First-principles data

ilmenite-type MgGeO3 in R-3, +1.5% uniaxial strain along [11-20] by rigid-ion Morse (force field) -> volume 10.0 Å³ per atom [measured: unstrained MgGeO3 (R-3): volume = 9.67 Å³/atom (diffraction)]
MgSn3Zn2O6 in P3m1 by vdW-DF-cx -> volume 15.3 Å³ per atom
CoNi2Si6 in I4/mmm, at 4.5 GPa by PBEsol -> volume 12.4 Å³ per atom
WTi3Si2Ge2 in Pm by r²SCAN -> volume 15.4 Å³ per atom
FeSb2 in Pnnm by MACE-MPA-0 (machine-learned potential) -> volume 20.2 Å³ per atom [measured: volume = 20.32 Å³/atom (diffraction)]
orthorhombic PdS2 by optB88-vdW -> volume 19.1 Å³ per atom [measured: volume = 18.99 Å³/atom (diffraction)]
Sr2AlTaO6 in P4/mmm, +1% uniaxial strain along [100] by PET-MAD-S 1.6 (machine-learned potential) -> volume 12.0 Å³ per atom
Mo3Mn3IrPt in Pm, +1.5% biaxial strain in the (001) plane by PET-OMat-S (machine-learned potential) -> volume 13.9 Å³ per atom
ScAg4 in I4/m by LDA -> volume 16.6 Å³ per atom [measured: volume = 17.58 Å³/atom (diffraction)]
TiMo in Cmmm by AM05 -> volume 15.5 Å³ per atom
Co4B3 in C2/c, -1.5% biaxial strain in the (100) plane by PBE -> volume 8.1 Å³ per atom
Sc2AlP3 in P-6m2, at 10 GPa by PET-OMAD-S (machine-learned potential) -> volume 16.3 Å³ per atom
Cd4HgSe2Te3 in Imm2, +0.5% biaxial strain in the (100) plane by r²SCAN -> volume 32.9 Å³ per atom
PbNi3SnS2 in R-3m, +2.4% biaxial strain in the (0001) plane by RPBE -> volume 18.7 Å³ per atom
Cu2InScO4 in P-3m1 by PBE -> volume 13.6 Å³ per atom
RbTiSSe in Pmm2 by PET-OMat-S (machine-learned potential) -> volume 32.8 Å³ per atom
Cd3Mg3S5Se in Pmm2 by PBEsol -> volume 19.1 Å³ per atom
ScLuTa2O8 in Imm2 by SevenNet-0 (machine-learned potential) -> volume 12.6 Å³ per atom
Hf2ZrCN in R3m, -0.5% biaxial strain in the (0001) plane by PET-MAD-S 1.6 (machine-learned potential) -> volume 14.6 Å³ per atom
K2ClI in Amm2 by rev-vdW-DF2 -> volume 36.3 Å³ per atom
SrTiO3 in P4mm by MACE-MPA-0 (machine-learned potential) -> volume 12.3 Å³ per atom [measured: SrTiO3 (Pm-3m): volume = 11.91 Å³/atom (diffraction)]
Ga6P3As2Sb in P3m1 by rSCAN -> volume 22.6 Å³ per atom
W4Se7Te in Pm, +1.6% biaxial strain in the (001) plane by PET-OMat-S+D3(BJ) (machine-learned potential) -> volume 21.1 Å³ per atom
Cs2Ag2Br3Cl3 in Fmm2 by PBEsol -> volume 28.8 Å³ per atom